First-principles data

magnesium cadmium zinc telluride MgCdZn2Te4 (Cm), (010) slab, 9.0 Å thick film by DFT-PBE => E_surf 0.23 J m⁻²
magnesium zinc telluride Mg2Zn3Te5 (Imm2) by PBE+D3(BJ) => calculated minimum vertical band gap 1.488 eV
In5As2Sb3 (Cm), neutral As vacancy (site 2 of 2), 30-atom cell, from the pure elements by SevenNet-l3i5+D3(BJ) (machine-learned potential) => formation energy 1.88 eV
Ge1 Pt2 Si1(100) slab (Pmma), 9.8 Å thick film by DFT-PBEsol => E_surf 0.79 J m⁻²
3R-MoS2 (R3m) by vdW-DF2 => average volume per atom 20.2 Å³ per atom [lab value: volume = 17.73 Å³/atom (diffraction)]
γ-aluminum hydride(010) slab, 3.7 Å thick film by HSE06+D3(BJ) => EA 2.54 eV
Bi1 Sb3 Se3 Te3 (Cm), neutral Bi-on-Se antisite defect (next to 3 Bi and 3 Sb), supercell size: 30 atoms by hybrid DFT (HSE06) => calculated largest eigenvalue gap in the neighborhood of the Fermi level 0.409 eV, calculated energy of the lowest unoccupied state relative to the highest occupied state 0.000 eV
B2 IrAl (Pm-3m), (110) surface, 6.3 Å film by DFT-PBE (remark: doubtful: it includes the strain energy of another functional's geometry) => E_surf 1.98 J m⁻²
beta-manganese pyrovanadate (C2/m) by DFT-PBE (remark: not the ground state) => G_H 34.64 GPa, polycrystalline Young's modulus (Hill) 93.20 GPa, highest spin magnetic moment among all atomic sites 3.827 μB, ν_VRH 0.345, longitudinal acoustic velocity (polycrystalline average) 6.150 km/s, isotropic aggregate V_S 2.990 km/s [lab value: Mn2V2O7 (alpha, triclinic, P-1): ordered moment = 5.19 μB (single crystal, for Mn, 4 K, single-crystal neutron diffraction refinement)]
WMoS3Se (Cm), sheet, 1 layer by PET-MAD-S 1.6 (machine-learned potential) (remark: doubtful: it includes the strain energy of another functional's geometry) => formation enthalpy -0.88 eV/atom
Ba2OS (R-3m), (11-20) surface, 4.1 Å film by HSEsol => calculated VBM–CBM gap 3.14 eV
indium gallium selenide InGaSe2 (R3m) by PET-MAD-S 1.6+D3(BJ) (machine-learned potential) => G_H 17.88 GPa, polycrystalline Young's modulus (Hill) 44.96 GPa, C11 81.70 GPa, C12 23.51 GPa, C13 12.58 GPa, C33 38.76 GPa